{"compound": "YCdInO4", "space_group": "R3m", "method": "HSE06@PBE", "calculated maximum gap around the Fermi energy [eV]": 2.465, "calculated ε(lowest unoccupied) − ε(highest occupied) [eV]": 2.465}
{"compound": "ZrTiSi2", "space_group": "Pmn2_1", "system": "(100)-oriented surface, 5.6 Å slab", "method": "PET-MAD-S 1.6 (machine-learned potential)", "γ_surf [J m⁻²]": 1.97}
{"compound": "tetragonal WO3", "space_group": "P4/ncc", "system": "(100) surface, 13.2 Å film", "method": "PBEsol", "calculated smallest direct gap [eV]": 1.140, "experimental value": "bulk WO3 (P21/c): smallest direct gap 3.5 eV (direct optical gap, photoelectrochemical)"}
{"compound": "tetragonal PTO", "space_group": "P4mm", "system": "antimony-for-titanium substitution, biaxial ε∥ = +2% on (001), doping level 1/8", "method": "PBEsol", "remark": "doubtful", "total spin moment ms of the cell [μB]": 0.110, "maximum local spin moment [μB]": 0.022}
{"compound": "In2GaPAs2", "space_group": "Imm2", "method": "LDA", "remark": "doubtful: it includes the strain energy of another functional's geometry", "energy of mixing ΔE_mix (reference states: Ga3PAs2 and In3PAs2, both in space group Imm2) [meV per atom]": 15.50}
{"compound": "alpha-quartz germania", "system": "(0001)-oriented surface, 9.6 Å slab", "method": "PBE0@PBE", "calculated E_gap [eV]": 6.08, "experimental value": "bulk GeO2 (hexagonal, quartz type, P3121): band gap 6.6 eV"}
{"compound": "beta-Ga2O3", "space_group": "C2/m", "system": "(100) surface, 6.0 Å film", "method": "PBEsol", "γ_surf [J m⁻²]": 0.56}
{"compound": "Ga3Al2AsSb4", "space_group": "Cm", "system": "(010)-oriented surface, 6.4 Å slab", "method": "PBEsol", "work function φ [eV]": 4.88}
{"compound": "Co3NiGeSi3", "space_group": "Amm2", "method": "PBEsol", "a-axis length [Å]": 2.873, "cell parameter along the b axis [Å]": 6.655, "lattice constant c [Å]": 9.523, "theoretical density [g/cm³]": 7.155, "mean distance to the closest neighbouring atom [Å]": 2.321, "average distance d_avg from Ni to the 6 nearest atoms [Å]": 2.392}
{"compound": "TiNb2Al9", "space_group": "C2/m", "system": "(100)-oriented surface, 6.8 Å slab", "method": "LDA", "work function φ [eV]": 4.53}
{"compound": "Sc2In2AlN5", "space_group": "C2/m", "method": "PBEsol", "minimum optical phonon frequency ω_min at the Γ point (imaginary modes negative) [cm⁻¹]": 113.5}
{"compound": "LaAlTe3", "space_group": "I-4m2", "system": "(100)-oriented surface, 4.4 Å slab", "method": "PBEsol", "calculated E_gap [eV]": 0.48}
{"compound": "ScInN2", "space_group": "P4/mmm", "system": "(110)-oriented surface, 9.2 Å slab", "method": "HSE03", "electron affinity [eV]": 3.58}
{"compound": "Te2Se", "space_group": "C2", "system": "(100)-oriented surface, 14.4 Å slab", "method": "PBE+D3", "electron affinity [eV]": 4.11}
{"compound": "CdI2-type hafnium disulphide", "system": "2D form, 3 monolayers", "method": "PBE+D3(BJ)", "cleavage energy [J m⁻²]": 0.41}
{"compound": "Hf2TiN3", "space_group": "Immm", "system": "(001)-oriented surface, 9.4 Å slab", "method": "PBEsol", "work function φ [eV]": 3.47}
{"compound": "wurtzite GaN", "space_group": "P63mc", "system": "(10-10) surface, 5.6 Å film", "method": "PBE", "electron affinity [eV]": 3.91, "experimental value": "electron affinity 4.06 eV ((10-10) face, scanning tunnelling spectroscopy in vacuum)"}
{"compound": "Hf3TaSSe7", "space_group": "Cm", "method": "PBE+D3(BJ)", "atomic volume [Å3/atom]": 22.9}
{"compound": "Tl2SnCl6 (thallium hexachlorostannate)", "space_group": "I4/mmm", "method": "r2SCAN", "a-axis length [Å]": 7.086, "lattice constant c [Å]": 10.02, "theoretical density [g/cm³]": 4.884, "mean distance to the closest neighbouring atom [Å]": 2.688, "average distance d_avg from Tl to the 12 nearest atoms [Å]": 3.544}
{"compound": "rock-salt aluminum arsenide", "space_group": "Fm-3m", "method": "vdW-DF-cx", "remark": "doubtful", "density of electronic states g(E) within roughly 0.4 eV on either side of the Fermi level [states/eV per atom]": 0.330}
{"compound": "orthorhombic cesium lead tribromide", "method": "PBEsol", "calculated E_gap [eV]": 2.75}
{"compound": "CdHgZn3S5", "space_group": "R3m", "system": "(11-20) surface, 5.9 Å film", "method": "PBEsol", "γ_surf [J m⁻²]": 0.40}
{"compound": "Hf2Ti5IrSi8", "space_group": "Pm", "system": "neutral titanium-site vacancy (site 4 of 5), 32-atom host supercell, chemical potentials taken from the elemental phases", "method": "r2SCAN+SOC", "remark": "doubtful: it includes the strain energy of another functional's geometry", "ΔEf [eV]": 2.23}
{"compound": "pyrite-type palladium diselenide", "system": "(001)-oriented surface, 12.4 Å slab", "method": "PBE", "mean distance to the closest neighbouring atom [Å]": 2.477, "vertical distance between the film's topmost and bottommost nuclei [Å]": 11.07, "minimum nearest-neighbour distance [Å]": 2.407}